Calculated properties

When H2NiO2 (P-3m1) is measured, the band gap is 3.5 eV (powder, UV-Vis diffuse reflectance edge). At the rev-vdW-DF2 level, beta-H2NiO2 shows a calculated E_g of 0.92 eV.
In the lab, VC (NaCl type, Fm-3m) at ambient pressure shows a band gap of 0 eV (a metal, no gap). At the DFT (PBEsol) level, rock-salt VC (Fm-3m) (at 20 GPa) shows a calculated E_g of 0.00 eV.